Calculated properties

BC2N [Pmm2, #25], uniaxial strain ε = +4.5% along [010]; GW (G0W0@PBE); theoretical band gap 2.57 eV; vs measured: unstrained BC2N (phase not stated): band gap 2.1 eV (indirect, high-resolution EELS)
yttrium aluminum sulfide YAlS3 [R-3c, #167]; r2SCAN; theoretical band gap 1.80 eV
magnesium bismuth selenide Mg4Bi2Se [P4/mmm, #123]; PBEsol; theoretical band gap 0.00 eV
Mg2SnSiO6 [R3, #146]; PBEsol; theoretical band gap 3.51 eV
ZrTiS2Se2 [P3m1, #156], under biaxial strain of -3% in the (0001) plane; optB88-vdW; theoretical band gap 0.00 eV
Ge2SiC [P-4m2], +2% biaxial strain in the (100) plane; PBEsol+D3(BJ); theoretical band gap 0.00 eV
tungsten molybdenum sulfide W2MoS6, atomically thin sheet, uniaxially strained by +4.8% along a shortest lattice vector; HSE03; theoretical band gap 1.91 eV
ordered GeS0.5Se0.5 [P21/m, #11], under biaxial strain of +3.6% in the (001) plane; GW (G0W0@PBE); theoretical band gap 1.43 eV; vs measured: unstrained GeS0.5Se0.5 (alloy, Pnma): band gap 1.38 eV (polarised absorption and photoreflectance)